Calculated properties

[bond-order (force field)] ordered CdSe0.6Te0.4 (space group #44), +1.6% isotropic strain within the (010) plane: strain energy Es = 3.475 meV per atom, avg. in-plane stress (+ = tension) = 1.173 GPa
[PET-OMat-S (machine-learned potential)] Nb7Ir (space group #139): Voigt–Reuss–Hill shear modulus = 51.00 GPa, E_VRH = 140.8 GPa, elastic constant C11 = 259.9 GPa, elastic constant C12 = 188.0 GPa, elastic constant C13 = 142.7 GPa, elastic constant C33 = 295.6 GPa
[optB88-vdW] HfSn2S5Se (space group Cm) (remark: doubtful: the gap is so narrow that the bands may be inverted): effective mass of electrons = 0.65 mₑ
[hybrid DFT (HSE06)] lead sesquioxide (space group #14), under 12 GPa pressure: computed min. direct gap = 2.141 eV
[DFT (PBEsol)] PdCu5 (space group #65): lowest ω_opt(Γ) (< 0 if imaginary) = 136.2 cm⁻¹
[rVV10] ordered Zr0.5Ti0.5Se2 (space group #10), (100) biaxial strain, ε∥ = +3%, ε⊥ = 0 (remark: without LO-TO splitting): highest optical phonon frequency at Γ = 247 cm⁻¹
[PET-OMAD-S (machine-learned potential)] calcium pyroniobate (space group #12): Voigt–Reuss–Hill shear modulus = 30.13 GPa, E_VRH = 81.39 GPa, Poisson's ratio (Hill) = 0.351, polycrystalline P-wave velocity = 6.031 km s⁻¹, polycrystalline transverse sound velocity = 2.893 km s⁻¹, Debye temperature ΘD from the average sound velocity = 385.5 K
[DFT (r2SCAN)] akimotoite (MgSiO3) (space group R-3), +0.75% uniaxial strain along [1-100] (remark: without LO-TO splitting): highest optical phonon frequency at Γ = 797 cm⁻¹; vs measured: unstrained MgSiO3 (R-3): highest zone-centre phonon = 802 cm⁻¹ (powder, 293 K, Raman spectroscopy)
[DFT (LDA)] CdSn3S4 (space group P4/mmm) (remark: without LO-TO splitting): highest optical phonon frequency at Γ = 235 cm⁻¹
[PET-OMat-S (machine-learned potential)] CaNb2Pt2 (space group #139): Voigt–Reuss–Hill shear modulus = 9.02 GPa, E_VRH = 26.28 GPa, elastic constant C11 = 101.2 GPa, elastic constant C12 = 99.82 GPa, elastic constant C13 = 125.4 GPa, elastic constant C33 = 180.1 GPa
[PET-MAD-S 1.6 (machine-learned potential)] ordered Cd0.5Zn0.5S0.75Se0.25 (space group #38) (remark: without LO-TO splitting): highest optical phonon frequency at Γ = 312 cm⁻¹
[DFT (PBEsol)] BaMgPt2In (space group #22): lattice parameter c = 11.94 angstrom, density = 9.699 g/cm³, mean nearest-neighbour distance = 2.841 angstrom, Mg–neighbour distance averaged over the 4 closest atoms = 2.735 angstrom
[DFT (PBEsol)] Ba2Sr2SbBr5 (space group #71): one-third of the trace of the high-frequency dielectric tensor = 4.429, zero-frequency electronic refractive index (directional average) = 2.105
[revM06] ordered PbSe0.25S0.5Te0.25 (space group #65): computed band gap = 1.99 eV
[DFT (PBEsol)] TaPd2Al (space group P4/mmm): electronic density of states near the Fermi level (within about 0.4 eV) = 0.596 states/eV per atom, max. Γ phonon freq. (computed cell) = 337.3 cm⁻¹
[PBEsol+SOC] trigonal barium disilicide (space group #164), -0.75% isotropic strain within the (11-20) plane: electronic density of states near the Fermi level (within about 0.2 eV) = 0.339 states/eV per atom, mean Fermi velocity ⟨vF⟩ = 5.553 10⁵ m/s
[PET-OMat-S (machine-learned potential)] MgCo (space group #123) (remark: without LO-TO splitting): highest optical phonon frequency at Γ = 298 cm⁻¹
[hybrid DFT (HSE06)] scheelite lutetium niobate (space group #88), (001) biaxial strain, ε∥ = +1%, ε⊥ = 0: computed band gap = 5.31 eV
[DFT (PBEsol)] HgCd4SSe4 (space group Imm2): heat of formation = -0.50 eV per atom
[DFT (LDA)] Ti3RhMnCo (space group #139) (remark: doubtful: it includes the strain energy of another functional's geometry): heat of formation = -0.56 eV per atom
[DFT (r2SCAN)] W3VN4 (space group #156): computed band gap = 0.00 eV
[hybrid DFT (HSE06)] MgCdZnO3 (space group #186): computed band gap = 2.10 eV
[DFT (PBEsol)] zincblende magnesium telluride, [001], [110] shear strain component = +6.75%: lowest ω_opt(Γ) (< 0 if imaginary) = 238.0 cm⁻¹, one-third of the trace of the high-frequency dielectric tensor = 5.687, zero-frequency electronic refractive index (directional average) = 2.385
[DFT (LDA)] Au2ZnSiTe4 (space group I-4): heat of formation = -0.07 eV per atom
[PET-OMAD-S (machine-learned potential)] Ir2GaAl (space group P4/mmm): elastic constant C44 = 107.8 GPa, Poisson's ratio (Hill) = 0.325, polycrystalline P-wave velocity = 4.832 km s⁻¹, polycrystalline transverse sound velocity = 2.462 km s⁻¹, Debye temperature ΘD from the average sound velocity = 344.6 K
[hybrid DFT (HSE06)] Ta3Mo2Co (space group #123): electronic density of states near the Fermi level (within about 0.2 eV) = 0.556 states/eV per atom, Voigt–Reuss–Hill shear modulus = 63.34 GPa, E_VRH = 174.6 GPa, elastic constant C11 = 398.2 GPa, elastic constant C12 = 190.2 GPa, elastic constant C13 = 138.2 GPa
[DFT (LDA)] Sc2GaN3 (space group #47) (remark: doubtful: it includes the strain energy of another functional's geometry): heat of formation = -1.66 eV per atom
[DFT (LDA)] Pb6S5Se (space group #164): compression modulus = 64 GPa
[DFT (LDA)] LiGeNO (space group R3m) (remark: doubtful): hole effective mass (harmonic mean over directions) = 1.202 mₑ
[DFT (LDA)] FeNiCo2Ge8 (space group #71) (remark: doubtful: it includes the strain energy of another functional's geometry): heat of formation = -0.04 eV per atom
[TASK] HgPbSSe (space group #186): computed min. direct gap = 1.443 eV
[PET-OMat-S (machine-learned potential)] NiCu2 (space group #139) (remark: without LO-TO splitting): highest optical phonon frequency at Γ = 252 cm⁻¹